First-principles data

ZnAl2HfO6 [R3] / r2SCAN+D3(BJ)-ATM / volume 9.6 Å³ per atom
trigonal PtNiSi [P3m1], +3.6% [11̄00] uniaxial strain / vdW-DF-C09 (remark: doubtful: it relaxed to a cell whose proportions differ from the given one's by over 8%) / volume 13.2 Å³ per atom
ScAlGa [Cmcm] / HSE06 / volume 18.3 Å³ per atom
rhombohedral Rb₃LaBr₆ [R3̄] / SevenNet-0 (machine-learned potential) / volume 46.6 Å³ per atom
tetragonal HfRuIr₆ [P4/mmm] / PBEsol / volume 14.5 Å³ per atom
monoclinic Cs₂CaCd₂Te₄ [C2/m] / PBEsol / volume 36.7 Å³ per atom
LuTaS4 [C2/c] / r2SCAN / volume 21.0 Å³ per atom
zinc-blende BeTe, -1.5% [110] uniaxial strain / r2SCAN / volume 22.5 Å³ per atom
TaSi4C3Ge2 [Cm] / PET-OMAD-S (machine-learned potential) / volume 14.0 Å³ per atom
rhombohedral PbSc₂RuO₆ [R3], +2% isotropic strain within the (0001) plane / r2SCAN+rVV10 / volume 12.8 Å³ per atom
orthorhombic PbWO₄ [Cmcm] / PBEsol / volume 13.9 Å³ per atom [lab value: PbWO4 (I41/a): volume 15.28 Å³/atom (diffraction)]
orthorhombic Sr₂Lu₂AgAuS₆ [Amm2] / r2SCAN / volume 22.4 Å³ per atom